According to PET-MAD-S 1.6 (machine-learned potential), LuInGa2O6 (R3) has a mean atomic volume of 11.3 Å³ per atom.
At the DFT (LDA) level, trigonal ordered Hg<sub>0.25</sub>Mg<sub>0.75</sub>S (P3m1) shows an average electron effective mass of 0.18 m0.
At the EAM (force field) level, rhombohedral NiCu<sub>4</sub>Al<sub>2</sub> (R3m) ((0001) biaxial strain, ε = +0.75%) (remark: doubtful: it relaxed to a cell whose proportions differ from the given one's by over 8%) shows a mean atomic volume of 13.3 Å³ per atom.
In the lab, Cr3Ga (Pm-3n) shows a volume of 12.58 Å³/atom (diffraction). At the PET-OMat-S (machine-learned potential) level, cubic Cr<sub>3</sub>Ga (Pm-3n) shows a mean atomic volume of 12.1 Å³ per atom.